Simulation summary

When tetragonal AgLaSb₂(1 0 0) in No. 129 (4.4 Å film) is calculated with PBEsol, the surface energy per unit area is 0.93 J/m².

We ran r2SCAN on Ca substituting for Mo in gamma-MoC in P-6m2 (1 in 18) and found that its ΔE_sub is 5.13 eV.

When hexagonal BiIn(11-20) in No. 187 (12.0 Å film) is calculated with r2SCAN, the electronic DOS in a window of about ±0.2 eV centered on the Fermi energy is 0.594 states/eV per atom.

We ran PBEsol on monoclinic MnCa₅P₄(0 1 0) in No. 8 (4.0 Å film) (remark: not the ground state) and found that its ionization potential is 3.11 eV.

When orthorhombic AgW₇(0 1 0) in No. 65 (8.9 Å film) is calculated with r2SCAN+rVV10+SOC, the work function is 4.84 eV.

When Sb substituting for Bi (3-fold site) in CaBi2TiO6 in R3 (1 in 6) is calculated with PET-OMat-S+D3(BJ) (machine-learned potential), the ΔE_sub is 0.05 eV.

We ran PET-MAD-S 1.6 (machine-learned potential) on substitutional Cd on the Ga site in tetragonal GaCo₂Zr₅ in No. 140 (1 in 4) (remark: doubtful: it relaxed to a cell whose proportions differ from the given one's by over 8%) and found that its ΔE_sub is 1.18 eV.

We ran PBEsol on orthorhombic AlZr₃N(1 1 0) in No. 63 (12.8 Å film) and found that its surface energy per unit area is 2.25 J/m².

When Al substituting for Ga (site 3 of 3) in Sr2Ga3 in C2/c (1 in 18) is calculated with LDA, the electronic DOS in a window of about ±0.4 eV centered on the Fermi energy is 0.592 states/eV per atom.

We ran HISS on neutral Co on the Ir site in cubic CoIrSc₂ in No. 225 (32-atom cell) and found that its electronic DOS in a window of about ±0.4 eV centered on the Fermi energy is 0.311 states/eV per atom, its spin polarization near the Fermi level is -16.67 %, its net spin magnetization integrated over the cell is 1.966 μ_B and its largest on-site spin moment is 1.596 μ_B.

We ran r2SCAN+rVV10 on monoclinic NiC₄N₂H₈O₄ in No. 12 and found that its a-axis length is 7.515 angstrom, its b is 8.232 angstrom, its c-axis lattice parameter is 5.370 angstrom, its calculated density is 2.192 g cm⁻³, its avg. NN distance rNN is 1.172 angstrom and its angle between the a and c axes of the conventional cell is 109.4 °. Experimentally, it has a = 7.571, b = 8.345, c = 5.397 Å (293 K, X-ray diffraction, on the paper's own axes).

We ran OFR2 on orthorhombic VTiGe(0 0 1) in No. 62 (16.0 Å film) and found that its work function is 4.18 eV.

When Cd substituting for Ag in AgCu2MnSe4 in I-42m (1 in 4) is calculated with HISS, the net spin magnetization integrated over the cell is 9 μ_B and the largest on-site spin moment is 3.997 μ_B.

When TiTe in P4/nmm is calculated with r2SCAN, the electronic DOS in a window of about ±0.4 eV centered on the Fermi energy is 0.713 states/eV per atom.

When a neutral Mg-on-Zn antisite in Ca2Mg3Zn in P63/mmc (36-atom cell) is calculated with r2SCAN+D4, the electronic DOS in a window of about ±0.4 eV centered on the Fermi energy is 0.545 states/eV per atom.

We ran MACE-MPA-0 (machine-learned potential) on substitutional Ru on the Cu site in cubic CuBC₄N₄ in No. 215 (1 in 4) and found that its ΔE_sub is 2.75 eV.

We ran LDA on substitutional Cr on the W site (site 2 of 3) in monoclinic W₃V₂N₅ in No. 8 (1 in 9) and found that its electronic DOS in a window of about ±0.4 eV centered on the Fermi energy is 0.491 states/eV per atom, its spin polarization near the Fermi level is 3.96 %, its net spin magnetization integrated over the cell is 1.96 μ_B and its largest on-site spin moment is 1.712 μ_B.

We ran OFR2 on neutral Al on the Si site in trigonal Al₆RuSi₂ in No. 157 (27-atom cell) and found that its electronic DOS in a window of about ±0.4 eV centered on the Fermi energy is 0.319 states/eV per atom.

When orthorhombic MnLiPO₄ in No. 63 is calculated with HSE06 (remark: not the ground state), the calculated largest gap near EF is 4.570 eV, the calculated E_gap (HOMO-LUMO) is 4.570 eV and the largest on-site spin moment is 4.610 μ_B. Measurements on MnLiPO4 (olivine, Pnma) find an ordered moment of 5.2 μB (for Mn, neutron diffraction).

We ran HSE06 on the (11-20) surface of Y4N3 in R-3m (6.9 Å film) and found that its calculated Eg is 0.00 eV.

We ran MS-B86bl on a neutral Si vacancy in SrNi3Si2 in P63/mmc (36-atom cell) and found that its electronic DOS in a window of about ±0.4 eV centered on the Fermi energy is 0.523 states/eV per atom.

When rhombohedral MoBa₃O₆ in No. 148 is calculated with HSE06, the calculated Eg is 3.70 eV.

We ran HSE06 on Nb substituting for Ta (8-fold site) in TaMo in I4/mmm (1 in 16) and found that its electronic DOS in a window of about ±0.4 eV centered on the Fermi energy is 0.538 states/eV per atom.

We ran PBEsol on tetragonal ZnAg₂SiO₄(1 0 0) in No. 82 (9.9 Å film) and found that its ionization potential is 6.31 eV.

When Sc2GeTe in R-3m is calculated with r2SCAN, the electronic DOS in a window of about ±0.4 eV centered on the Fermi energy is 0.167 states/eV per atom.

When orthorhombic WMnGa₂O₈(0 1 0) in No. 65 (10.0 Å film) is calculated with PBEsol, the largest on-site spin moment is 2.510 μ_B.

We ran HSE06 on Cl substituting for S in Cu2HgSnS2Se2 in C2 (1 in 8) and found that its calculated largest gap near EF is 0.271 eV and its calculated E_gap (HOMO-LUMO) is 0.000 eV.

We ran SevenNet-l3i5 (machine-learned potential) on RbKNaCuF6 in F-43m and found that its volume is 15.0 Å³ per atom.

When La4PdSeSO in P-1 is calculated with PBEsol, the formation energy is -1.83 eV/atom.

When substitutional N on the As site (site 6 of 6) in monoclinic Ga₂In₂PAs₃ in No. 6 (1 in 12) is calculated with PBEsol, the ΔE_sub is 1.32 eV.

When a neutral C vacancy (site 2 of 5) in Nb2Si3C5 in P3m1 (40-atom cell) is calculated with HSE06, the electronic DOS in a window of about ±0.4 eV centered on the Fermi energy is 0.278 states/eV per atom.

When substitutional O on the F site in trigonal TiLi₂F₆ in No. 162 (16.7% O) is calculated with HSE06 (remark: doubtful), the calculated largest gap near EF is 3.351 eV.